(0001) surface of β-Si3N4 bearing 6.0 NH2 and 6.0 NH per square nanometer, band of the N-H stretch of weakly hydrogen-bonded NH2 bonded to Hf and Si (one mode per cell) at the reacting site before the step N-HfCl3* + NH3 → N-HfCl2(NH2)* + HCl (earlier: HfCl4 binds at N-H and loses Cl as HCl), computational cell 1.5 nm² in area
functional: GGA-PBEsol
average length of the stretching bonds: 1.041 Å

clean Si(001)-2×1, reaction AsH3(g) → AsH2* + H* (dissociative adsorption) at the two atoms of one dimer (bare Ge and bare Ge), 2.36 nm² cell
functional: r2SCAN+rVV10
TS distance between the As and Ge atoms that become bonded: 2.46 Å
TS distance between the H and Ge atoms that become bonded: 2.01 Å
TS bond length of the As–H bond that is cleaved: 1.70 Å
lower-bound estimate of the transition structure's imaginary frequency: 872 cm-1

gallium arsenide GaAs [F-43m, #216], Mn_Ga at the As core of the 30° Shockley partial dislocation, Burgers vector 1/6⟨112⟩, line along ⟨110⟩, glide plane (111), core structure: glide set, with its core atoms paired along the line, one defect per 16.0 Å of line
functional: HSE06 on r2SCAN geometries
remark: not checked against measurements
equilibrium charge state q at the dislocation core for EF = E_VBM + Eg/2: -1 e
ground-state charge of the defect in bulk material away from the dislocation, EF at the middle of the band gap: -1 e
bulk defect level (0/-1) above Ev: 0.09 eV

CH3CH(CH3)O adsorbed on Ru(0001)
functional: RPBE//rev-vdW-DF2
remark: the same calculation in rev-vdW-DF2 missed its lab check
formation energy taking CH4(g), H2O(g) and H2(g) as reference states: 2.53 eV

GaN (P63mc) with Ge on 2.78% of the Ga sites (1.2×10²¹ cm⁻³), periodic array of neutral dopants, at the undoped r2SCAN lattice, no spin-orbit coupling
functional: HSE06 on r2SCAN geometries
remark: this method missed its lab check
c-axis electron conductivity mass of the pristine host under equivalent rigid-band n-type doping: 0.413 mₑ
optical effective mass perpendicular to the c axis (undoped host, rigid bands, same electron concentration): 0.465 mₑ

(010)-oriented β-Ga2O3 with a hydroxylated surface (5.8 terminal and 5.8 bridging OH/nm² before exchange) on which bromine has displaced 11.6 OH/nm², periodic surface cell, 1.37 nm² in area
functional: HSE06//r2SCAN+rVV10
remark: a rebuilt layer, which a real surface needn't reach
shift of the vacuum level from the unmodified surface, relative to the potential deep in the slab: 1.52 eV

the gas-phase reaction GeCl3(NMe2) → GeCl3 + NMe2
functional: a collision-limit estimate on CCSD(T)//PBE0-D3(BJ)
remark: not checked against measurements
upper-bound log10 k(p→∞) at 200 °C, with k in s⁻¹: -15.1
upper-bound log10 k(p→∞) at 300 °C, with k in s⁻¹: -9.1
upper-bound log10 k(p→∞) at 400 °C, with k in s⁻¹: -4.8

α-Al2O3, S-on-O substitution (S_O), net magnetization 1 μB (q = +5), 0 μB (q = +4)
functional: HISS
remark: it has rearranged away from the named sites; an unsure charge correction; this method missed its lab check
(5+/4+) charge transition level above the VBM: 1.59 eV
(5+/4+) charge transition level below the CBM: 7.86 eV

aqueous cleavage of the Si-O bond of Si(C2H5)(OH)2-OSiH3 (a cluster model of a low-k film or a silane's monolayer) by OH⁻, with 3 extra explicit water molecules and 1 M etchant, via an associative route
functional: PBE0-D3(BJ)/SMD//B3LYP-D4
remark: this method missed its lab check; the change with temperature is unreliable
lg(k/s⁻¹) per bond from Eyring theory at 80 °C and c(etchant) = 1 mol/L: 1.7

dissociation of adsorbed AlFI into adsorbed AlI and F on the Al/Rh-terminated RhAl(110) surface
functional: harmonic transition-state theory on optB88-vdW//rev-vdW-DF2
remark: the same calculation in rev-vdW-DF2 missed its lab check on barriers; a pose with a barely broken bond is lower
log₁₀ of the forward rate constant kf (s⁻¹) at 200 °C: 3.3
log₁₀ of the forward rate constant kf (s⁻¹) at 300 °C: 4.9
log₁₀ of the forward rate constant kf (s⁻¹) at 400 °C: 6.0

B1 NZr, migration of the O_N–Vac_N pair, path: the lowest for long-range travel
functional: r²SCAN
remark: a rival form or path lies close; not checked against measurements
lowest principal value of the elastic dipole difference, saddle point minus orientation-averaged ground state (positive = expansive): 3.7 eV
middle eigenvalue of ΔP = P_saddle − ⟨P_ground state⟩, with ⟨ ⟩ the average over orientations (positive for lattice expansion): 11.2 eV
max. principal value of the migration dipole tensor, transition state minus orientational average of the ground state (> 0 for expansion): 21.1 eV

low-density a-InGaZnO4 (ρ = 5.24 g/cm³), O atom (bonded to 1 In, 1 Ga and 1 Zn; 2.92 Å from the defect) at interstitial H (charge +1; as a hydroxyl; nearest metals In at 2.6 Å, In at 2.7 Å, Ga at 3.0 Å, Ga at 3.1 Å and Zn at 3.1 Å)
functional: HSE06 on r2SCAN geometries
remark: such values missed their lab check; a learned potential made the glass
¹⁷O QCC (C_Q): 6.53 MHz

Pca2_1 HfO2 (111) slab in vacuum (5 cation layers), top and bottom surfaces each losing 1 O per 45 Å² cell and gaining 2 F per O lost, polar direction c
functional: r2SCAN on r2SCAN+rVV10 geometries
remark: not checked against measurements; includes the effect of the field from its faces' net charge
excess energy normalised to surface area, averaged over both sides, taking the crystal and free HF and H2O at 0 K as zero: 0.628 J m-2
energy measured from bulk monoclinic (P21/c) and reservoirs of free HF and H2O at 0 K: 237.6 meV per cation
oxygen-to-fluorine substitution energy of the bare film per O replaced by 2 F (reactant HF, byproduct H2O, negative if favorable): -2.451 eV

a-GaZnO (Ga:Zn = 1:2), Zn atom (bonded to 4 O; 3.38 Å from the defect) at interstitial H (charge -1; as a hydroxyl; nearest metals Ga at 2.3 Å, Zn at 2.3 Å, Zn at 2.4 Å, Zn at 2.6 Å and Zn at 2.7 Å)
functional: r²SCAN
remark: not checked against measurements; a learned potential made the glass; metals trap two of the electrons, and in HSE06 such forms are almost never as stable as charge +1; includes a lasting rearrangement of the glass; without the cell's charged background, about 0.2 eV higher per unit of positive charge; with the core hole its sign may differ
initial-state Zn 1s binding energy relative to the average for zinc in the defect-free film: 0.10 eV
change in the atom's initial-state Zn 1s binding energy on introducing the defect: -0.03 eV

amorphous oxide with a metal composition of In:Ga:Zn = 1:1:4, O atom (bonded to 2 In and 2 Zn; 3.02 Å from the defect) at interstitial H (charge +1; as a hydroxyl; nearest metals In at 2.5 Å, Zn at 2.5 Å, Zn at 2.5 Å, Zn at 2.7 Å and In at 2.8 Å)
functional: r²SCAN
remark: such values missed their lab check; a learned potential made the glass; includes a lasting rearrangement of the glass
¹⁷O QCC (C_Q): -2.59 MHz
asymmetry parameter of the nuclear quadrupole interaction: 0.48

monoclinic ZrO2 [P21/c], Rh on Zr's site, net spin 1 μB at charge 0 and 0 μB at charge -1
functional: r²SCAN
remark: the host also self-traps holes; such barriers missed their lab check, and real ones can be far lower
classical hole-capture energy barrier from the crossing of the configuration-coordinate curves, initial charge -1: 0.20 eV
activation barrier for capture of a hole at charge -1, Marcus model: 0.13 eV

intermetallic RhZn [Pm-3m, #221]
functional: GGA-PBEsol
lattice constant a: 2.973 Å
expt.: a = 3.009 Å (X-ray diffraction)

N2O adsorbed on Rh(111) with an Cl precoverage of 6.0 nm⁻², slab area 1.01 × 10⁻¹⁴ cm² per cell
functional: rev-vdW-DF2
remark: this method missed its lab check on clean surfaces
chemisorption or physisorption energy (negative if bound): -0.52 eV
ΔE_ads relative to the clean surface (positive = weaker adsorption): 0.08 eV

Ge(100)-(2×1), with one Cl on each dimer atom, etch step (*Ge)2(*GeCl)GeCl + H2O(g) → (*Ge)2(*GeCl)Ge(OH) + HCl(g) (H2O replacing Cl), 1.28 nm² cell
functional: rev-vdW-DF2//r2SCAN+rVV10
remark: not checked against measurements
E_ads of the reactant (negative if bound): -0.54 eV
E(separated products) − E(separated reactants): 0.57 eV
reaction energy from separated reactants to adsorbed products: 0.28 eV
energy required to desorb the volatile reaction product: 0.28 eV

clean Si(001)-2×1 with a single C atom at the nearest non-bonded equivalent surface site, reaction SiH2Cl2(g) → SiHCl2* + H* (dissociative adsorption) at the two atoms of one dimer (bare Si and bare Si), slab model with a 2.36 nm² lateral cell
functional: RPBE//r2SCAN+rVV10
remark: not checked against measurements
reactant adsorption energy (negative if bound): 0.16 eV
reaction energy relative to the separated reactants: -1.64 eV

amorphous SiO2 with a methylated surface, used as a model of SiOCH, having 2.8 Si-CH3 and 1.4 OH per square nanometer, reaction O-H* + AlH3(NMe3) → O-AlH2(NMe3)* + H2 (AlH3(NMe3) = trihydrido(trimethylamine)aluminium), 1.45 nm² of surface per supercell
functional: ωB97M-V//r2SCAN+rVV10
remark: r2SCAN+rVV10 missed its lab check on barriers; one patch of a glass that a learned potential made; the slab may have a lower form
transition-state energy relative to the adsorbed state: 0.61 eV
ETS − E(separated reactants): -0.19 eV

face-centred cubic Cu(111) / F / face-centred cubic Cu(111) stack with F at 3 × 10¹⁴ cm⁻², bottom-up layer sequence, 0° between close-packed rows, leads aligned with one another
functional: r²SCAN
remark: an idealized interface
net charge per unit area of the F from Bader analysis: -2.2 e/nm²

one W atom on free-standing monolayer 1H-WSe2 with two neighbouring Se vacancies in the upper face
functional: HSE06+rVV10 on r2SCAN+rVV10 geometries
remark: the same calculation in r2SCAN+rVV10 missed its lab check
adsorption energy at the most stable site, relative to the isolated atom (positive = bound): 5.75 eV
saddle-point energy for passing through, measured from the free-atom limit: -4.23 eV
lowest-energy-site energy with respect to an adatom on the pristine monolayer: -4.58 eV
ETS for penetration vs. adatom on the pristine sheet: -3.05 eV

ZrF4 bulk phase [C2/c], etch reaction ZrF4(s) + NH3(g) → ZrF4(NH3)(g)
functional: RPBE//r2SCAN+rVV10
remark: only r2SCAN+rVV10 has a lab check's verdict
overall reaction energy per removed atom: -0.31 eV